Calculated properties

## AgLi₂Br₃ (C2/m, No. 12), (010) surface plane, 6.0 Å film
PBE results
E_surf: 0.2 J m⁻²

## Cu₅Ni₂ (C2/m, No. 12), (100) surface plane, 8.2 Å film
r2SCAN+rVV10 results
E_vac − E_F: 4.6 eV

## Si₄C₃Ge (Pmm2, No. 25), neutral vacancy on the germanium sublattice (V_Ge), 32-atom cell, from the pure elements
r2SCAN results
defect formation energy: -0.2 eV

## CuZrSi₂ (P4/nmm, No. 129), (100) surface plane, 7.4 Å film
PBEsol results
remark: doubtful
density of states N(E) averaged over approximately E_F ± 0.2 eV: 0.553 states/eV per atom

## PtSrGe₃ (I4mm, No. 107)
PBE results
density of states N(E) averaged over approximately E_F ± 0.4 eV: 0.321 states/eV per atom

## Pd3Ni (C2/c), (001) surface, 4.4 Å film
LDA results
remark: doubtful: it includes the strain energy of another functional's geometry
E_surf: 1.9 J m⁻²

## Hg₇RbK (P3m1, No. 156)
MACE-MPA-0 (machine-learned potential) results
volume: 33 Å³/atom

## Ti₂SrBaO₆ (P4mm, No. 99), substitutional lead impurity at the strontium site (Pb_Sr), 1 in 4
r2SCAN+rVV10 results
energy of substitution: 4.7 eV

## Bi5SbSe4Te5 (P3m1)
r2SCAN+D3(BJ) results
lattice constant a: 4.266 Å
lattice parameter c: 30.27 Å

## CdMg₂PI₂Cl (P4/mmm, No. 123), neutral vacancy on the chlorine sublattice (V_Cl), 28-atom cell, from the pure elements
MACE-MPA-0 (machine-learned potential) results
defect formation energy: 2.6 eV

## Ga₂BSbAs₂ (P3m1, No. 156), (112̄0) surface plane, 9.7 Å film
LDA results
ionization potential: 5.0 eV

## Cd2SeTe (R3m), (11-20) surface, 8.9 Å film
HSE06@PBE results
computed lowest direct bandgap: 2.066 eV

## A-type Y2O3 (P-3m1)
PBE results
volume: 14 Å³/atom
experiment: Y2O3 (Ia-3): volume = 15.07 Å³/atom (298 K, diffraction)

## Ca₃As₂O₈ (R3̄m, No. 166)
HSE06@PBE results
computed band-gap energy: 6.0 eV

## Pt3SSe5 (P31m), sheet, 1 layer
HSE06 results
remark: doubtful
electron affinity χ: 4.3 eV

## CaPbMo2O8 (I-4), Cl substituting for O (site 1 of 2), 12.5% Cl
SCAN results
cell spin magnetic moment: 1 μB
largest on-site spin moment: 0.771 μB

## BiPTa₂O₄S₄ (Cm, No. 8), two-dimensional (2D) nanosheet, 1 layer
HSE06 results
computed lowest direct bandgap: 3.425 eV

## Ag2MgGeTeS3 (Cc)
PET-MAD-S 1.6+D3(BJ) (machine-learned potential) results
heat of formation: -0.6 eV atom⁻¹

## MoSeTe (P63mc), sheet, 2 layers
LDA results
remark: doubtful
ionization potential: 5.7 eV

## WMoTe4 (Pm), sheet, 2 layers
optB88-vdW results
remark: doubtful: it includes the strain energy of another functional's geometry
cleaving energy: 0.3 J m⁻²

## ordered ZnSe₀.₂Te₀.₈ (R3m, No. 160), substitutional gold impurity at the zinc site (Au_Zn) (site 1 of 5), 1 in 20
PBEsol results
remark: doubtful: the moment doesn't fit the electron count, so bands are partly filled on this k-mesh
computed max. energy gap near E_F: 0.297 eV
computed HOMO-LUMO gap: 0.000 eV

## Pt₂S₂SeTe (P3m1, No. 156), neutral selenium on the tellurium site (Se_Te), 24-atom cell, from the pure elements
PET-OMAD-S (machine-learned potential) results
remark: doubtful: it includes the strain energy of another functional's geometry
defect formation energy: -0.2 eV

## ordered Hf₀.₆Zr₀.₄N (C2/m, No. 12), neutral vacancy on the zirconium sublattice (V_Zr), 30-atom cell
PBEsol results
remark: doubtful: it relaxed to a cell whose proportions differ from the given one's by over 8%
density of states N(E) averaged over approximately E_F ± 0.4 eV: 0.258 states/eV per atom

## Ru₂HfSrSi₂ (P4mm, No. 99), neutral ruthenium on the hafnium site (Ru_Hf), 24-atom cell
PBE results
density of states N(E) averaged over approximately E_F ± 0.4 eV: 0.644 states/eV per atom

## Sn₂V (Fddd, No. 70)
PBEsol results
density of states N(E) averaged over approximately E_F ± 0.4 eV: 0.722 states/eV per atom

## SnPbBr₆ (R3, No. 146), two-dimensional (2D) nanosheet, 2 layers
r2SCAN results
remark: doubtful
electron affinity χ: 5.4 eV

## InScY₂N₄ (I4̄m2, No. 119), (100) surface plane, 7.2 Å film
PBE0+D3(BJ) results
computed band-gap energy: 2.6 eV

## rock-salt AgCl (Fm-3m), (001) surface, 5.4 Å film
PW91 results
E_surf: 0.2 J m⁻²

## CaHF (F4̄3m, No. 216)
PET-MAD-S 1.6 (machine-learned potential) results
volume: 13 Å³/atom

## BiSbSe₂Te (P2/m, No. 10)
LDA results
lowest optical-branch frequency at the BZ center (negative for an imaginary mode): 37.15 cm^-1

## NiFe₂ (I4/mmm, No. 139), substitutional molybdenum impurity at the iron site (Mo_Fe), under -2% of biaxial strain in the (001) plane, 1 in 18
PBE results
remark: doubtful
density of states N(E) averaged over approximately E_F ± 0.4 eV: 0.842 states/eV per atom
spin polarisation in the vicinity of the Fermi level: -12.64 %
cell spin magnetic moment: 43.78 μB
largest on-site spin moment: 2.504 μB

## BiK₂SbTe₄ (C2/m, No. 12)
PBEsol results
heat of formation: -0.6 eV atom⁻¹